First-principles data

WMn2B4 [Immm] by r²SCAN => shear modulus 210 GPa, Young's modulus 502 GPa
PdSn7W8O32 [C2] by r²SCAN => magnetic moment 0.0 μB/atom
Ba3Al3N5 [P-1] by r²SCAN => depth of the self-trapped hole's level 1.01 eV, hole self-trapping energy 0.30 eV
CaAgAsO4 [Cmcm], point defect V_{O}^{×}, O-rich regime by r²SCAN => formation energy 2.4 eV
actinium nitride [P63mc] by r²SCAN => volume 25 Å³/atom
CdI2-type hafnium disulphide, scheme: MBD-FI, parts: layers by HSE06+TS (on r²SCAN+D4's structures) => exfoliation energy in HSE06+TS 27.0 meV/Å²
SrAu2As4 [Fddd] by r²SCAN => magnetic moment 0.0 μB/atom
KAg5Cd7 [Imm2] by r²SCAN => volume 21 Å³/atom
HfTa2N4 [C2/m], (201) surface by RPBE (remark: on (201), with the saddle 0.01 eV below the gas) => barrier to splitting gaseous H2O in RPBE 0.00 eV
thallium indium disulfide-III by r²SCAN+rVV10 => magnetic moment 0.0 μB/atom
Fe4Al3Si [I4/mmm] by r²SCAN => magnetic moment 0.0 μB/atom
CaAgSb(210) surface [Pnma] by r²SCAN => surface energy 0.6 J/m2
Hf15SnO32 [Im-3m] by r²SCAN => volume 11 Å³/atom
CdV2O6 [Pnma] by r²SCAN => formation energy -2.3 eV/atom
NiAs-type palladium antimonide(10-11) surface by r²SCAN+rVV10 => surface energy 1.0 J/m2
TlHoTe2(0001) surface [R-3m] by r²SCAN+rVV10 (remark: 4f levels left out) => ionization potential 3.8 eV
Cd2Zn2TeSe3 [C2], point defect Ag_{Cd} by the study of a defect (r²SCAN+rVV10, along one configuration coordinate) => width of the defect's emission band at half its height, at 300 K 0.21 eV, defect's Huang-Rhys factor 7.8
Rb2MnO4 [Pnma] by r²SCAN => formation energy -1.8 eV/atom
Y3MnAu5 [R-3] by r²SCAN => bulk modulus 99 GPa
NiAs-type aluminum arsenide(21-30) surface [P63/mmc] by r²SCAN => work function 5.4 eV
pyrochlore lutetium titanate by HSE06 => volume 11 Å³/atom
Hf3Ni4As4 [Pm] by r²SCAN => computed band gap 0.0 eV
Sr3La4O9 [Cc] by PBEsol ΔSCF, scaled to measurement => estimated energy of Ce³⁺'s lowest 4f-5d absorption 2.70 eV
Ba8Bi15TaO48 [P312] by HSE06 => computed band gap 2.8 eV
InSnTe [R-3m] by r²SCAN+rVV10 => step in the vacuum level across a free layer 0.00 eV
CaNb3O6 [Immm] by r²SCAN => magnetic moment 0.0 μB/atom
CaNdBi [I4/mmm] by r²SCAN+rVV10 => bulk modulus 40 GPa
Ca2AlO3Br [P4/nmm] by r²SCAN+U, scaled to measurement => energy of Mn²⁺'s emission from r2SCAN+U 1.82 eV
WC-type ZrSe [P-6m2], (10-10) surface by PBEsol => surface energy 1.6 J/m2
Ti3MoIr2 [Cmmm] by r²SCAN => magnetic moment 0.0 μB/atom
thorium sesquicarbide [I-43d] by r²SCAN => shear modulus 87 GPa, Young's modulus 219 GPa
2H-barium manganite [P63/mmc], point defect V_{O}^{×}, O-rich regime by r²SCAN => formation energy 3.5 eV